First-principles data

At the vdW-DF2 level, ZnMgSi₂N₄ (Pc) ([010] axis strained uniaxially by +2.4%) shows a mean electron mass of 0.34 electron masses.

At the PBEsol level, thiospinel V₂CuS₄ shows a volume of 16.3 Å³ per atom.

According to HSE06, a sheet of VTe2 (+2% biaxial strain in its plane) (remark: doubtful) has a net moment of 0.46 μB per atom.

According to AM05, CaMnSSe (Cm) (+1.6% uniaxial strain along [100]) has a largest spin moment on one atom of 4.247 μB.

At the r2SCAN level, tetragonal ZrO₂ (remark: doubtful) shows a hole mass (harmonic mean over directions) of 1.509 m_e.

According to PBE, the titanium iron germanide Ti₃Fe₂Ge (Fd3̄m) has a largest spin moment on one atom of 0.000 μB.

At the r2SCAN+D3(BJ) level, the lithium zinc nitride LiZnN (F4̄3m) (+1.6% (110) biaxial strain) shows a theoretical smallest direct gap of 0.922 eV. Experiment gives unstrained LiZnN (F-43m) a band gap of 1.91 eV (at an unstated temperature).

According to PBE, half-Heusler BiCoZr (+3% (110) biaxial strain) has a theoretical smallest direct gap of 1.353 eV.

According to PET-OMat-S (machine-learned potential), the calcium cobalt oxide CaCo₄O₈ (R3̄m) ([0001] axis strained uniaxially by +2%) has an energy relative to the unstrained cell of 1.408 meV/atom and a uniaxial stress, positive in tension of 1.939 GPa.

According to PBE, Li3As (P6/mmm) (remark: doubtful) has a lowest optical phonon at the zone centre (negative if imaginary) of 79.59 cm⁻¹, a mean electronic relative permittivity of 5.478 and a long-wavelength refractive index (mean over directions) of 2.341. Experimentally, Li3As (P63/mmc) has a refractive index of 2.28 (at 589 nm, only one index listed).

At the HSEsol level, Cu2InAlO4 (P-3m1) (-2% biaxial strain in the (10-10) plane) shows a theoretical band gap of 2.16 eV.

According to HSE06@PBE, the strontium calcium fluoride SrCaF₄ (R3̄m) has a theoretical smallest direct gap of 9.346 eV.